## antifluorite Na2S (space group Fm-3m)
vdW-DF2 results
compression modulus: 28 GPa
experiment: bulk modulus 49.4 GPa (antifluorite)

## zinc-blende InAs (space group F-43m)
rVV10 results
compression modulus: 48 GPa
experiment: bulk modulus 57.9 GPa (zincblende)

## CsTi3Bi5 (space group P6/mmm)
BEEF-vdW results
compression modulus: 22 GPa

## GdFe3(BO3)4 (space group R32)
RPBE, Reuss's bound, as under hydrostatic pressure results
compression modulus: 136 GPa

## hcp Cd (space group P63/mmc, #194)
r2SCAN, Reuss's bound, as under hydrostatic pressure results
compression modulus: 41 GPa
experiment: bulk modulus 45 GPa

## YLF (LiYF4)
HSEsol results
compression modulus: 89 GPa
experiment: bulk modulus 80 GPa (equation-of-state fit to experimental data)

## KAl3(SO4)2(OH)6 (space group R-3m)
r2SCAN+D3 results
compression modulus: 70 GPa

## half-Heusler ErPdSb
BLYP results
compression modulus: 79 GPa

## trippkeite CuAs2O4
r2SCANh results
compression modulus: 36 GPa

## CsSCN (space group Pnma, #62)
r2SCAN+D3 results
compression modulus: 15 GPa
experiment: bulk modulus 13.2 GPa (adiabatic)

## gallium arsenide (GaAs)
B3LYP results
compression modulus: 62 GPa
experiment: bulk modulus 75 GPa (cubic)

## hexagonal CdS
revPBE results
compression modulus: 48 GPa
experiment: bulk modulus 62 GPa

## NiSO4·H2O (space group C2/c)
r2SCAN+D3 results
compression modulus: 72 GPa
experiment: bulk modulus 60 GPa (monoclinic kieserite type (alpha), high-pressure crystallography)

## Ca2MgSi2O7 (space group P-421m, #113)
HSE results
compression modulus: 93 GPa
experiment: bulk modulus 99 GPa (powder, synchrotron X-ray diffraction below about 1.7 GPa)

## PdH (space group Fm-3m)
r2SCAN+D4 results
compression modulus: 202 GPa
experiment: bulk modulus 130 GPa (298 K, DAC XRD compression)

## ytterbium silver germanide (YbAgGe) (space group P-62m, #189)
vdW-DF3-opt2 results
compression modulus: 77 GPa